First-principles data

compound, space group, system, method, remark, result, lab value
trigonal Ni₂SnSe₃, #164, "(0001) surface, film 10.1 angstroms in thickness", PBEsol, -, surface energy 0.32 J/m2, -
RbCdInIBr5, P1, -, r²SCAN, -, density 4.051 g/cm³; mean distance to the nearest neighbour 2.815 Å; lattice constant a 7.009 Å; lattice constant b 7.195 Å; lattice constant c 7.938 Å; mean distance from Br to its 2 nearest neighbours 2.751 Å, -
orthorhombic SnSr₂O₄, #64, -, HISS, -, calculated widest gap near the Fermi level 5.863 eV; calculated gap between filled and empty levels 5.863 eV, "optical gap = 4.6 eV (roughly, at an unstated temperature, by optical absorption)"
hexagonal InNi₃Mg₂, #194, -, r2SCAN+rVV10, -, density of states within about 0.4 eV of the Fermi level 0.649 states/eV per atom, -
MnBr2, P63mc, -, EV93, -, largest spin moment on one atom 4.466 μB, "MnBr2 (trigonal, P-3m1): ordered moment = 5 μB (for Mn, 1.35 K)"
monoclinic Rh₂AsBi, #14, "(010) surface, film 9.8 angstroms in thickness", r2SCAN+SOC, -, surface energy 0.82 J/m2, -
CuAu3Ag2Zn8, Pm, -, PBEsol, "doubtful: the cells may differ in a second way, such as a distortion that only some of them made, so their differences needn't come from the stated change", energy of mixing from Au2AgZn4 and Cu2AgZn4 in the R-3m structure 8.599 meV/atom, -
cubic Sn₁₂SrNa₁₀, #217, "lead incorporated on the tin sublattice (Pb_{Sn}), 1 in every 24 substituted", r²SCAN, -, lattice constant a 11.27 Å; mean distance from the doped site to its 9 nearest neighbours 3.315 Å; change in volume per atom 0.257 %, -
Ca2MnO4, Cmce, -, DD-r2SCANH, not the ground state, calculated widest gap near the Fermi level 1.990 eV; calculated gap between filled and empty levels 1.990 eV; largest spin moment on one atom 2.830 μB, "Ca2MnO4 (I41/acd): ordered moment = 2.6 μB (for Mn, 1.5 K, neutron powder diffraction)"
orthorhombic MoZrSi₄C₆, #25, "neutral carbon-on-silicon antisite (C_{Si}) (site 3 of 4), vs. pure elements, 48 atoms/cell", r2SCAN+SOC, doubtful: it includes the strain energy of another functional's geometry, defect formation energy 4.48 eV, -
orthorhombic PtRh₆Mn, #47, "neutral hydrogen interstitial (Hᵢ), 32-site supercell", r2SCAN+rVV10, -, density of states within about 0.4 eV of the Fermi level 1.234 states/eV per atom; spin polarisation near the Fermi level -0.10 %; net spin moment of the cell 0.837 μB; largest spin moment on one atom 3.837 μB, -
trigonal MgAs₂O₆, #162, "neutral arsenic vacancy defect (Vac_{As}), vs. pure elements, 27 atoms/cell", MACE-MPA-0 (machine-learned potential), -, defect formation energy 10.90 eV, -